When orthorhombic Bi2Se3 (#62) is calculated with DFT-HSE06, the average volume per atom is 29.9 A^3/atom. In the lab, Bi2Se3 (Pnma) shows a volume of 28.11 Å³/atom (diffraction). When Mg4La2AuAg (#38) is calculated with PET-OMAD-S (machine-learned potential), the average volume per atom is 24.4 A^3/atom. When Hf3Ir3Co3AlIn2 (#44) is calculated with DFT-r2SCAN, the average volume per atom is 15.8 A^3/atom. We ran DFT-PBEsol on Mn2ZnC (#166) and found that its average volume per atom is 10.6 A^3/atom. When MgZnSi2Sb2As2 (C2) is calculated with r²SCAN+SOC, the average volume per atom is 25.5 A^3/atom. We ran DFT-PBEsol on La8Sb3As2S3 (#12) and found that its average volume per atom is 29.1 A^3/atom. We ran PET-MAD-S 1.6+D3(BJ) (machine-learned potential) on Sb4STe5 (#12) and found that its average volume per atom is 31.5 A^3/atom. When Mn8N (Fm-3m) is calculated with DFT-PBEsol (remark: doubtful), the average volume per atom is 10.1 A^3/atom. We ran PET-MAD-S 1.6 (machine-learned potential) on AgZn2AlSe4 (#42) and found that its average volume per atom is 23.6 A^3/atom. When Ga6NSb2PAs2 (Pm) is calculated with DFT-r2SCAN, the average volume per atom is 22.1 A^3/atom. We ran r²SCAN+D3(BJ) on Sr2RhZn (#160) and found that its average volume per atom is 31.7 A^3/atom. We ran DFT-HSE06 on LiVSi2O6 (#15) and found that its average volume per atom is 10.5 A^3/atom. As measured, LiVSi2O6 (C2/c) has a volume of 10.33 Å³/atom (diffraction). We ran DFT-PBEsol on TiNb11 (#10) and found that its average volume per atom is 17.4 A^3/atom. We ran DFT-PBEsol on In2Ga2STe3 (#160) and found that its average volume per atom is 25.0 A^3/atom. When HfZrTi6Mn4 (#139) is calculated with DFT-PBEsol, the average volume per atom is 14.8 A^3/atom. When CaRuC (#129) is calculated with DFT-HSE06, the average volume per atom is 19.1 A^3/atom.